r2SCAN gives LuCrOSe$_2$ (C2/m) a density ρ of 7.75 g/cm^3, an energy above the convex hull of competing phases of 77 meV/atom, a cohesive energy of 5.16 eV per atom and an electronic density of states at the Fermi level N(E$_F$) of 0.02 per eV per atom.
r2SCAN gives LiNbO2 (P63/mmc) a modulus of rigidity (G) of 87 GPa and an E of 221 GPa.
r2SCAN gives Cu$_2$GeSe$_3$ (Cm) a volume per atom of 21.8 Å³/atom. In experiments on Cu2GeSe3 (Cc), the volume is 21.48 Å³/atom (293 K, diffraction).
r2SCAN gives MoOsIr (Ama2) a magnetic moment per atom of 0.00 μ_B/atom.
r2SCAN+rVV10 predicts that Rb$_2$Ni$_3$S$_4$ (Fmmm) has a calculated smallest direct gap of 1.20 eV.
r2SCAN+rVV10 gives NaAcSiSe$_4$ (P2$_1$) a density ρ of 5.07 g/cm^3, an energy above the convex hull of competing phases of -7 meV/atom and a cohesive energy of 4.36 eV per atom.
PBE predicts that Sc$_3$Sn (Pm-3m) has a magnetic moment per atom of 0.51 μ_B/atom.
r2SCAN gives Cs$_4$Au$_3$F$_{13}$ (C2/m) a magnetic moment per atom of 0.00 μ_B/atom.
PBEsol+DMFT at 600 K with a fixed double counting, paramagnetic gives FeCo$_2$Ir$_2$ (P6$_3$/mmc) (double counting: fixed, kelvin: 600) a paramagnetic DMFT band gap of 0.0 eV, a DMFT mass enhancement of 2.2, a linear specific-heat coefficient γ (DMFT, per f.u.) of 47.1 mJ/(mol K²), a largest persistent on-site moment along one axis in the paramagnetic DMFT solution of 1.3 Bohr magnetons and a largest equal-time local moment ⟨m_z²⟩^(1/2) from dynamical mean-field theory (DMFT) of 2.26 Bohr magnetons.
G₀W₀@r2SCAN, before the exciton predicts that alpha-LiGaO$_2$ (R-3m) has a calculated G₀W₀ quasiparticle gap (excitonic effects neglected) of 6.87 eV.
r2SCAN predicts that NbV6Ge6 (P6/mmm) has an E$_f$ of -0.38 eV per atom.
HSE06 gives Sr$_4$As$_4$O$_5$Se$_5$ (C2) a calculated smallest direct gap of 2.77 eV.
r2SCAN+U fit to orders, Monte Carlo gives Ba$_2$Fe$_4$Cr$_2$O$_{11}$ (R3) (transition: Néel) an antiferromagnetic ordering temperature T_N by total-energy mapping of 568 K.
r2SCAN gives Sc2PtB (R-3m) a calculated band gap of 0.00 eV.
r2SCAN+rVV10 gives 2H-SnS2 (P-3m1) a magnetic moment per atom of 0.00 μ_B/atom.
r2SCAN gives Fe$_7$Rh$_2$Ga (P4/mmm) a highest magnetic moment on any atom of 3.15 Bohr magnetons, a μ_0M_s of 1.90 T, an absolute spin polarisation at the Fermi level of 50 % and a lowest energy among non-FM spin configurations, referenced to FM of 14 meV per magnetic atom.